DFT results

BeAlON (space group Pca2₁)
functional: AFQMC on cohesion (with the RPA's size correction)
E_coh (AFQMC): 5.91 eV per atom
proportion of the cohesion energy arising from correlation effects: 29 %

double perovskite Ba₂ScNbO₆
functional: HSE06 hybrid DFT
theoretical bandgap energy: 4.2 eV

Li₂Lu₂ON₂ (space group R3̄m)
functional: r2SCAN meta-GGA
magnetic moment: 0.0 μB/atom

Fr2IBr5 (space group R-3m)
functional: r2SCAN+rVV10
theoretical bandgap energy: 2.1 eV

Tl₃NiO₆ (space group Cmc2₁)
functional: r2SCAN+U
magnetic moment: 0.0 μB/atom

LiTlO₂ (space group Pna2₁)
functional: DFT (PBE)
ΔEf: -1.1 eV per atom

SrCdGe (space group Pnma)
functional: r2SCAN meta-GGA
V/N: 26 Å³/atom

Ba₂PdZn₃As₄ (space group P4̄m2)
functional: r2SCAN+rVV10
theoretical bandgap energy: 0.0 eV

TbBi₂O₄I (space group P4/mmm)
functional: HSE06 hybrid DFT
remark: 4f levels left out
theoretical bandgap energy: 2.2 eV

CsAlSn₂Te₆ (space group P1)
functional: HSEsol
ΔEf: -0.5 eV per atom

CaBiO2Cl (space group Cmcm)
functional: G₀W₀@r2SCAN (with r2SCAN's spin-orbit coupling added)
theoretical direct QP gap (G₀W₀+SOC): 5.17 eV
lowest direct bandgap relative to the fundamental bandgap (one-shot GW with spin-orbit interaction): 0.05 eV

K2Te3 (space group Imma)
functional: r2SCAN+rVV10
remark: the crystal is unstable
energy released on O₂ uptake: 4.42 eV per molecule

NiAs-type nickel monosulfide
functional: r2SCAN meta-GGA
maximum altermagnetic spin splitting: 0.86 eV
average altermagnetic (AM) splitting of opposite-spin bands: 0.176 eV

KNi₄Be₂As₂ (space group I4/mmm)
functional: r2SCAN meta-GGA
shear elastic modulus: 36 GPa
E-modulus: 93 GPa

lanthanum zinc titanate (space group I4/m)
functional: r2SCAN meta-GGA
V/N: 12 Å³/atom
experimental value: La2ZnTiO6 (P21/c): volume = 12.33 Å³/atom (diffraction)

Na2LiAlF6 (space group Fm-3m)
functional: r2SCAN meta-GGA
density: 3.06 g/cm3
E_hull (compound itself excluded from the hull): 27 meV per atom
cohesive energy (E_coh): 4.67 eV per atom

chalcopyrite cadmium tin phosphide
functional: r2SCANh
theoretical Eg (direct): 1.28 eV
density: 4.80 g/cm3
E_hull (compound itself excluded from the hull): -27 meV per atom
experimental value: band gap = 1.17 eV (chalcopyrite, direct, lowest interband transition A), density = 4.86 g/cm³ (chalcopyrite, from lattice constants)

wurtz-stannite Li₂CdSiS₄
functional: HSE06 hybrid DFT
V/N: 21 Å³/atom

PbAu₂Cl₄ (space group P1̄)
functional: HSE06 hybrid DFT
ΔEf: -0.7 eV per atom

La₂AsTe (space group P6₃/mmc)
functional: r2SCAN meta-GGA
V/N: 32 Å³/atom

Ta₅Os₄ (space group C2/m)
functional: DFT (PBE)
magnetic moment: 0.0 μB/atom

Rb₂Pb₂O₃ (space group I2₁3)
functional: r2SCAN meta-GGA
magnetic moment: 0.0 μB/atom

Cs2FeCrCl6 (space group C2/m)
functional: r2SCAN+U
theoretical bandgap energy: 1.6 eV

AgScSe2 (space group R-3m)
functional: r2SCAN+rVV10
V/N: 22 Å³/atom